DFT results

[r²SCAN] TlBa2PrCu2O7 (P4/mmm): mean atomic volume = 15 Å^3/atom
[r²SCAN] natisite-type lithium titanium silicate: mean atomic volume = 10 Å^3/atom
[r2SCAN+U] NiCuF5 (P-1): mean atomic volume = 12 Å^3/atom
[r²SCAN] PdCdF6 (R-3): mean atomic volume = 14 Å^3/atom [lab value: volume 13.40 Å³/atom (diffraction)]
[r2SCAN+rVV10] SnHgCu2Se4 (Pmn2_1): mean atomic volume = 24 Å^3/atom [lab value: SnHgCu2Se4 (I-42m): volume 24.25 Å³/atom (diffraction)]
[r2SCAN+U] rutile CrO2 (P42/mnm): mean atomic volume = 9 Å^3/atom [lab value: volume 9.50 Å³/atom (diffraction)]
[r²SCAN] TaCa2N3 (Cmc2_1): mean atomic volume = 16 Å^3/atom
[r²SCAN] Mg4Sb2O9 (P-3c1): mean atomic volume = 11 Å^3/atom
[r²SCAN] Na3Sc2B3O9 (R-3c): mean atomic volume = 13 Å^3/atom [lab value: volume 12.53 Å³/atom (293 K, diffraction)]
[r2SCAN+U] Fe2YBaO5 (Pmma): mean atomic volume = 13 Å^3/atom [lab value: volume 12.96 Å³/atom (diffraction)]
[r2SCAN+U] MnYTeO6 (C2/c): mean atomic volume = 12 Å^3/atom
[r2SCAN+rVV10] MgGa2SnAs4 (I-42m): mean atomic volume = 25 Å^3/atom